| crystal | space group | case | observed | theory | remark | result |
|---|---|---|---|---|---|---|
| LaHBr2 | No. 194 | neutral La vacancy (VLa), supercell of 32 atoms | - | TPSSh | - | computed max. energy gap near EF 1.990 eV; computed ε(lowest unoccupied) − ε(highest occupied) 1.990 eV; net μ_spin per cell 1 μB; largest single-site spin moment (m_max) 0.229 μB |
| chalcopyrite cadmium germanium diphosphide | - | Br incorporated on the P sublattice (BrP), 1 out of 16 | undoped CdGeP2 (I-42d): band gap = 1.7 eV (single crystal, absorption edge and electroreflectance) | DFT-HSE06 | - | computed max. energy gap near EF 0.933 eV; computed ε(lowest unoccupied) − ε(highest occupied) 0.933 eV |
| Ga3In4P2As5 | No. 160 | - | - | HSEsol | - | computed max. energy gap near EF 0.405 eV; computed ε(lowest unoccupied) − ε(highest occupied) 0.405 eV |
| In2GaAl3Sb6 | Pmm2 | - | - | DFT-HSE06 | - | computed max. energy gap near EF 1.116 eV; computed ε(lowest unoccupied) − ε(highest occupied) 1.116 eV |
| cadmium carbodiimide | No. 166 | - | - | DFT-HSE06 | - | computed max. energy gap near EF 3.629 eV; computed ε(lowest unoccupied) − ε(highest occupied) 3.629 eV |
| BaSiSe3 | C2/m | In substituting for Si, 1 in 8 | - | DFT-HSE06 | - | computed max. energy gap near EF 2.937 eV; computed ε(lowest unoccupied) − ε(highest occupied) 0.000 eV |
| TiHfSi2O8 | No. 21 | neutral O vacancy (VO) (site 2 of 3), supercell of 48 atoms | - | r²SCAN+D3(BJ)-ATM | doubtful: the cell isn't fully relaxed | computed max. energy gap near EF 1.531 eV; computed ε(lowest unoccupied) − ε(highest occupied) 1.531 eV |
| Al2B3N5 | No. 44 | Ga incorporated on the B sublattice (GaB) (site 2 of 2), Ga doping level: 6.67% | - | DFT-HSE06 | - | computed max. energy gap near EF 4.456 eV; computed ε(lowest unoccupied) − ε(highest occupied) 4.456 eV |
| ZnMnSiO5 | P-1 | - | - | DFT-HSE06 | not the ground state | computed max. energy gap near EF 3.032 eV; computed ε(lowest unoccupied) − ε(highest occupied) 3.032 eV; largest single-site spin moment (m_max) 2.758 μB |
| Sc2S2Se | No. 71 | - | - | DFT-HSE06 | - | computed max. energy gap near EF 2.142 eV; computed ε(lowest unoccupied) − ε(highest occupied) 2.142 eV |
| wurtzite magnesium selenide | No. 186 | Rh incorporated on the Mg sublattice (RhMg), 1 out of 24 | undoped MgSe (zinc blende, F-43m): band gap = 4.05 eV (300 K) | DFT-HSE06 | - | computed max. energy gap near EF 2.341 eV; computed ε(lowest unoccupied) − ε(highest occupied) 2.341 eV; net μ_spin per cell 3 μB; largest single-site spin moment (m_max) 1.969 μB |
| Cd8Se5Te3 | No. 156 | neutral Se vacancy (VSe) (site 5 of 5), supercell of 48 atoms | - | DD-r²SCANH | - | computed max. energy gap near EF 1.349 eV; computed ε(lowest unoccupied) − ε(highest occupied) 1.349 eV |
| PbGeP2O8 | No. 15 | Si incorporated on the Ge sublattice (SiGe), 1 out of 4 | - | DFT-HSE06 | - | computed max. energy gap near EF 5.997 eV; computed ε(lowest unoccupied) − ε(highest occupied) 5.997 eV |
| ringwoodite (dimagnesium silicate) | - | Re incorporated on the Mg sublattice (ReMg), 1 out of 8 | undoped Mg2SiO4 (Pnma): optical gap = 8.4 eV (optical absorption and reflectivity) | DFT-HSE06 | - | computed max. energy gap near EF 2.620 eV; computed ε(lowest unoccupied) − ε(highest occupied) 1.840 eV; net μ_spin per cell 1 μB; largest single-site spin moment (m_max) 0.641 μB |
| Al4As3Sb | Cm | In substituting for Al (site 3 of 6), 1 in 24 | - | SCAN0 | - | computed max. energy gap near EF 2.533 eV; computed ε(lowest unoccupied) − ε(highest occupied) 2.533 eV |
| zirconium orthogermanate | No. 88 | Li incorporated on the Zr sublattice (LiZr), 1 out of 8 | - | r²SCAN+D3(BJ)-ATM | - | computed max. energy gap near EF 4.184 eV; computed ε(lowest unoccupied) − ε(highest occupied) 0.000 eV |